Calculated properties

Formula  Symmetry  Theory  Result  expt.
K2Co(SeO4)2·6H2O Tutton's salt  -  r2SCAN+U  shear modulus 10.7 GPa; Young's modulus E 28.3 GPa; Poisson's ratio (μ) 0.32; density 2.57 g/cm^3; bulk modulus −V(∂P/∂V) 26.4 GPa; universal anisotropy factor AU 0.39  density = 2.514 g/cm³ (298 K)
Ag3(NO3)2(N3)  Cmc2_1, orthorhombic  r2SCAN  distance between nearest nitrogen atoms 1.18 Å; shortest N–O distance 1.24 Å; shortest Ag–N distance 2.23 Å; shortest Ag–O distance 2.33 Å  -
La2CdGeO6  R-3, rhombohedral  r2SCAN  mean atomic volume 13 Å3/atom  -
SrCu3Zr4O12  Im-3  r2SCAN+U  shortest Cu–O distance 1.99 Å; shortest Zr–O distance 2.10 Å; shortest Sr–O distance 2.75 Å  -
Ca4PtO6  R-3c, rhombohedral  r2SCAN  elastic stiffness constant C11 170 GPa; elastic stiffness constant C12 88.3 GPa; elastic stiffness constant C13 79.8 GPa; elastic stiffness constant C33 258 GPa; elastic stiffness constant C44 72.3 GPa; elastic stiffness constant C14 15.7 GPa  -
ErGa3  Pm-3m, cubic  r2SCAN  E_f -0.5 eV/atom  formation enthalpy = -206.4 kJ/mol (high-temperature direct synthesis calorimetry)
Ca2Co5Ge4  Fmmm, orthorhombic  r2SCAN  ωp 2.20 eV; rms Fermi velocity ⟨v_F²⟩^(1/2) 3.04 ×10⁵ m/s; electrical resistivity times electron MFP 34.9 ×10⁻¹⁶ Ω m²; minimum plasma energy ħω_p 1.22 eV; Drude plasma energy (maximum over directions) 3.31 eV; ρλ product along the best axis 18.1 ×10⁻¹⁶ Ω m²  -
K4Ag3Br10  I4/mmm, tetragonal  r2SCAN+rVV10  hyperbolic bandwidth 0.03 eV; average interband ε₂ between 800 and 2500 nm 7.9  -
ordered Ba0.25Sr0.75ZrSe3  Pm, monoclinic  r2SCAN+rVV10  computed bandgap 0.5 eV  -
Ti10PtSb5  I422  r2SCAN  average QTAIM charge of Ti 1.02 e; average QTAIM charge of Pt -2.20 e; average QTAIM charge of Sb -1.59 e  -
Cs2KTaPo4  I-42m, tetragonal  r2SCAN+rVV10  splitting of the top two valence bands 0.00 eV  -
Ba2Pd3  Cmce, orthorhombic  r2SCAN  computed bandgap 0.0 eV  -